According to r²SCAN, rosiaite-type PbSb₂O₆ (+1.6% biaxial strain in the (10-10) plane) (remark: without LO-TO splitting) has a highest Γ-point phonon frequency of 652 cm⁻¹. At the LAK level, ZrHfN₂ [C2/m, no. 12] (R-3m order) shows a D(E) averaged from about 0.4 eV below to about 0.4 eV above E_F of 0.293 states/eV per atom. According to r2SCAN+D3(BJ), Al₃GaCdZnO₈ [R3m, no. 160] has an electron band mass of 0.33 m_e. According to GGA-PBE, NbTaN [Cm, no. 8] (+0.8% uniaxial strain along [100]) has a D(E) averaged from about 0.2 eV below to about 0.2 eV above E_F of 0.376 states/eV per atom, a strain-induced change in total energy of 0.825 meV/atom and a uniaxial normal stress (compression negative) of 2.610 GPa. At the GGA-PBE level, AlGaSe₃ [C2/m, no. 12] shows a lattice parameter along the a axis of 16.45 Å, a lattice parameter b of 3.858 Å, a c-axis lattice parameter of 7.466 Å, a crystal density of 4.795 g/cc, a mean nearest-neighbour distance of 2.471 Å and a β angle of the conventional unit cell of 102.8 deg. According to LDA, SbScO3 [P4mm] has a hole effective mass (harmonic mean over directions) of 0.566 m_e. At the GGA-PBEsol level, NbHf₇N₈ [C2/m, no. 12] shows a theoretical energy gap of 0.0 eV. According to GGA-PBE, ScYN₂ [P4/mmm, no. 123] has a lowest optical phonon frequency at Γ (imaginary shown as negative) of -162.1 cm⁻¹. According to GFN1-xTB (tight binding), SiC [P6₃/mmc, no. 194] (at 2 GPa) has a lowest optical phonon frequency at Γ (imaginary shown as negative) of 60.29 cm⁻¹. According to LDA (VWN), trirutile VTa₂O₆ (spins alternating (001) planes) has a net magnetization of 0.0 μB per atom. According to PET-OMat-S (machine-learned potential), Sn₃SSeTe [C2, no. 5] has an average volume per atom of 29 A^3/atom. According to LDA+U, TiZrCaSrO₆ [P4̄2₁m, no. 113] (remark: doubtful: it includes the strain energy of another functional's geometry) has an energy relative to the I4̄ ordering of 4.697 meV/atom. At the LAK level, a 2D slab of PbSe (+2% biaxial strain in its plane) shows a CBM depth below vacuum of 2.8 eV. At the HSE06@PBE level, a sheet of Hf3Se5Te (+0.8% uniaxial strain along a shortest lattice vector) shows a theoretical direct band gap of 2.151 eV. According to optB88-vdW, hexagonal WSi₂ (-3.6% biaxial strain in the (0001) plane) has an average volume per atom of 13 A^3/atom. Measurements on unstrained WSi2 (I4/mmm) find a volume of 13.48 Å³/atom (diffraction). At the PBE+D3(BJ) level, PbBeN₂ [P6̄m2, no. 187] shows a ⟨v_F⟩ of 2.207 10⁵ m/s.